{"formula": "RuB2-type OsB₂", "measured": "melting point = 2143 K (Os-B phase diagram study)", "xc": "r²SCAN", "DOS within ~0.2 eV of EF [states/eV per atom]": 0.185, "melting temperature [K]": 2131}
{"formula": "LaGdCuO₄", "sg": "#107", "case": "+0.75% (001) biaxial strain", "xc": "GGA-PBE", "remark": "doubtful", "DOS within ~0.2 eV of EF [states/eV per atom]": 0.126, "near-EF spin polarization [%]": 12.82}
{"formula": "hcp Ti", "xc": "GGA-PBEsol", "DOS within ~0.2 eV of EF [states/eV per atom]": 1.051}
{"formula": "SrZrCo₄As₄", "sg": "#12", "case": "NM calculation", "xc": "WC", "DOS within ~0.2 eV of EF [states/eV per atom]": 1.166}